When SrPtGa (P-6m2) is calculated with HSE06, the computed energy band gap is 0.00 eV.

We ran PBEsol on In2Si2S3O3 (P1) (-2% uniaxial strain along [001]) and found that its lowest optical-branch frequency at the BZ center (negative for an imaginary mode) is 57.89 cm⁻¹.

We ran HISS+SOC on Cs2SrF4 (I4/mmm) (+1% biaxial strain in the (001) plane, other dimensions held) and found that its computed smallest direct gap is 8.583 eV, its strain energy is 1.161 meV per atom and its mean in-plane stress σ∥ (positive = tensile) is 0.751 GPa.

When rhombohedral Bi3InS6 (bismuth indium sulfide) (R3m) is calculated with HSE06+D3(BJ), the average electron effective mass is 0.23 mₑ.

When tetragonal intermetallic IrCu8 (I4/mmm) is calculated with r2SCAN, the formation energy from the elements is 0.04 eV atom⁻¹.

We ran PBEsol on Sn4SSe2Te (R3m) and found that its computed energy band gap is 0.00 eV.

We ran rVV10 on triclinic ordered HfS0.5Se1.5 (P-1) and found that its computed energy band gap is 0.48 eV. When HfS0.5Se1.5 (alloy, P-3m1) is measured, the band gap is 1.35 eV (300 K, optical absorption edge).

When BeTe (F-43m) is calculated with TM, the volume is 22.0 Å³/atom.

When tetragonal intermetallic LuScZnIn (I4/mmm) ((110) in-plane biaxial strain of -1.5%) is calculated with PBEsol, the near-Fermi-level density of states (DOS, window half-width ≈ 0.2 eV) is 0.704 states/eV per atom, the strain energy is 2.298 meV per atom and the mean in-plane stress σ∥ (positive = tensile) is -1.264 GPa.

We ran r2SCAN on orthorhombic intermetallic VCrPt4 (Pmmm) (remark: doubtful) and found that its cell length a is 2.770 Å, its cell length b is 3.768 Å, its lattice constant c is 8.395 Å, its ρ is 16.74 g/cm^3, its mean nearest-neighbour distance is 2.696 Å and its Cr–neighbour distance averaged over the 12 closest atoms is 2.741 Å.

We ran r2SCAN on orthorhombic Ca2GeP2 (Cmc2_1) and found that its formation energy from the elements is -0.94 eV atom⁻¹.

When BeLiAgGeS4 (I-4) is calculated with PBEsol (remark: doubtful), the average high-frequency dielectric constant is 6.380 and the long-wavelength index of refraction (isotropic average) is 2.526.

We ran GFN1-xTB (tight binding) on tetragonal cuprous mercuric iodide and found that its lowest optical-branch frequency at the BZ center (negative for an imaginary mode) is 54.85 cm⁻¹.

We ran HSE06 on rhombohedral NaLi2BiBr6 (sodium lithium bismuth bromide) (R-3) and found that its formation energy from the elements is -1.38 eV atom⁻¹.

We ran BLYP on monoclinic MgPb2HgTe4 (magnesium lead mercury telluride) (Pm) and found that its mh* (harmonic average over directions) is 0.207 mₑ.

When tetragonal CuAl3As2Se2 (P-4m2) is calculated with PET-OMAD-S (machine-learned potential), the stiffness matrix element C44 is 40.86 GPa, the Hill-averaged Poisson ratio is 0.306, the polycrystalline longitudinal sound velocity is 5.065 km/s, the transverse elastic wave velocity in the polycrystal is 2.676 km/s and the Debye temperature from elastic constants is 317.7 K.

We ran LDA on inverse perovskite Sc3InN (uniaxial strain ε = -1% along [111]) (remark: without LO-TO splitting) and found that its highest phonon wavenumber at q = 0 (without LO–TO splitting) is 518 cm⁻¹.

When monoclinic Mg2Cd2Zn2Te5Se (Pm) is calculated with HSE06 (remark: doubtful: it includes the strain energy of another functional's geometry), the energy of mixing ΔE_mix (reference states: MgCdZnTe3 and MgCdZnSe3, both in space group R3m) is -8.204 meV per atom.

When Cd4SnSe5 (I4/mmm) (+2% uniaxial strain along [110], other dimensions held) is calculated with r2SCAN, the mean nearest-neighbour distance is 2.829 Å, the distance from tin to the closest atom in its first coordination shell is 2.875 Å and the maximum first-shell bond length around tin is 2.943 Å.

When tetragonal In2GaAsSb2 (P-4m2) (pressure: 6 GPa) is calculated with HSE06, the computed smallest direct gap is 0.687 eV.

We ran PBEsol on tetragonal Ba2NbSnO6 (barium niobium tin oxide) (P4/mmm) and found that its lowest optical-branch frequency at the BZ center (negative for an imaginary mode) is -116.2 cm⁻¹.

When monoclinic Zn2GeSiN4 (Pm) (fixed Zn2SnSiN4 cell) is calculated with revTPSS, the computed energy band gap is 0.28 eV.

When rhombohedral Bi (R-3m) (+3% uniaxial strain along [1-100], other dimensions held) is calculated with LDA (remark: without LO-TO splitting), the highest phonon wavenumber at q = 0 (without LO–TO splitting) is 94 cm⁻¹. Experimentally, unstrained Bi (rhombohedral, R-3m) has a highest zone-centre phonon of 90 cm⁻¹ (single crystal, 300 K, Raman scattering).

We ran HSE06 on trigonal intermetallic CaNi2AgZn2 (P-3m1) and found that its formation energy from the elements is -0.09 eV atom⁻¹.

When KGeSb (R3m) is calculated with PBEsol, the lowest optical-branch frequency at the BZ center (negative for an imaginary mode) is 84.08 cm⁻¹.

When monoclinic Ag2HgSnSTe3 (Cm) is calculated with r2SCANh, the volume is 31.2 Å³/atom.

We ran HSE06 on LiMn3S4F2 (P-3m1) (+2% uniaxial strain along [11-20]) and found that its near-Fermi-level density of states (DOS, window half-width ≈ 0.2 eV) is 0.130 states/eV per atom, its spin polarization P close to the Fermi level is 100 % and its maximum local spin moment is 4.265 Bohr magnetons.

We ran PBEsol on GeTe (Cmcm) and found that its volume is 25.8 Å³/atom. Experimentally, GeTe (Fm-3m) has a volume of 27.16 Å³/atom (diffraction).

When tetragonal FrNa2TaO4 (francium sodium tantalum oxide) (I-42m) is calculated with mBJ (remark: doubtful), the mh* (harmonic average over directions) is 2.401 mₑ.

When LaGaTeSe (Pmc21) is calculated with PBEsol, the bulk elastic modulus is 61 GPa.

We ran PET-OMAD-S (machine-learned potential) on rhombohedral CaYAsS (R3m) and found that its lowest optical-branch frequency at the BZ center (negative for an imaginary mode) is 141.8 cm⁻¹.

We ran GFN1-xTB (tight binding) on rhombohedral B5P3AsSb (R3m) and found that its volume is 13.1 Å³/atom.